Calculated properties

Compound  Symmetry  System  Method  Remark  Result  experiment
monoclinic TaW2N3  Cm  -  MACE-MPA-0 (machine-learned potential)  -  E_form -0.53 eV per atom  -
orthorhombic SnGeSSe  Pmn21  -  rev-vdW-DF2  -  lattice parameter along the a axis 3.943 angstrom; b lattice parameter 11.16 angstrom; c lattice constant 4.357 angstrom; mass density 5.236 g/cm^3; average nearest-neighbor distance ⟨dNN⟩ 2.617 angstrom  -
tetragonal YPt2InSb  P4/nmm  -  PET-MAD-S 1.6 (machine-learned potential)  -  volume per atom 22.6 Å^3/atom  -
monoclinic CuAlI3Br  Cm  P = 1.5 GPa  PBE+D3(BJ)  -  average electron effective mass 0.54 m_0  -
hexagonal NaCuSn  P63/mmc  -  GGA-PBE  -  volume per atom 20.3 Å^3/atom  -
orthorhombic NaLaZr2O6  Imm2  +1.2% (001) biaxial strain  GGA-PBEsol  without LO-TO splitting  maximum zone-center phonon frequency (no LO-TO splitting) 769 cm-1  -
TaWMoN3  R3  -  PET-MAD-S 1.6 (machine-learned potential)  -  Hill-averaged shear modulus GH 142.3 GPa; modulus of elasticity (Hill average) 365.9 GPa; stiffness matrix element C11 477.6 GPa; stiffness matrix element C12 185.7 GPa; stiffness matrix element C13 171.8 GPa; stiffness matrix element C33 550.3 GPa  -
rhombohedral Ga6AlP7  R3m  ε_[11-20] = +1%, uniaxial  GGA-PBE  -  calculated band-gap energy 1.52 eV  -
rock-salt InN  -  -  PET-OMAD-S (machine-learned potential)  -  volume per atom 12.6 Å^3/atom  InN (P63mc): volume = 15.39 Å³/atom (diffraction)
monoclinic TiPtS4  C2/m  in the ZrPtS4 lattice  HSE  -  calculated Eg (direct) 1.451 eV  -
rhombohedral ScBi2AlO6  R3  -  GW (G0W0 from PBE)  -  calculated band-gap energy 3.87 eV  -
rhombohedral Bi2P2Se3  R-3m  -  GGA-PBEsol  -  volume per atom 22.9 Å^3/atom  -
orthorhombic HfSn3O8  C222  -2.25% (001) biaxial strain, out-of-plane dimension fixed  PBE0@PBE  -  calculated band-gap energy 5.36 eV  -
orthorhombic CoGaF5  Cmcm  -  PBE+U  -  largest single-site spin moment (m_max) 2.810 μB  -
monoclinic HfNb3Si4  Pm  -  PET-MAD-S 1.6 (machine-learned potential)  -  bulk modulus B0 181 GPa  -
orthorhombic VMoGeSi3  Amm2  P = 3 GPa  GGA-PBEsol  -  DOS near EF (about ±0.2 eV) 0.362 states/eV per atom  -
YScAlInN4  Cm  -  GGA-PBE  -  calculated band-gap energy 1.46 eV  -
rhombohedral Rb3CuO2  R-3c  shear strain of +1.5% between the [0001] and [11-20] directions  GGA-PBE  doubtful  shear component of the stress tensor 0.140 GPa  -
tetragonal SrCa2F6  I4/mmm  +1% (001) biaxial strain  DFT-LDA  -  volume per atom 13.6 Å^3/atom  -
trigonal MgZnO2  P3m1  -  GGA-PBEsol  -  volume per atom 11.9 Å^3/atom  -
WC-type NbN  P-6m2  -  WC  -  volume per atom 10.8 Å^3/atom  volume = 10.44 Å³/atom (diffraction)
rhombohedral HgZnSe2  R3m  -  PW91  -  volume per atom 26.9 Å^3/atom  -
LiNbS3  R-3  +1.5% uniaxial strain along [1-100], other dimensions held  WC  doubtful  average electron effective mass 0.88 m_0  -
orthorhombic perovskite BaTiO3  -  -  GGA-PBEsol  -  volume per atom 12.7 Å^3/atom  volume = 12.85 Å³/atom (diffraction)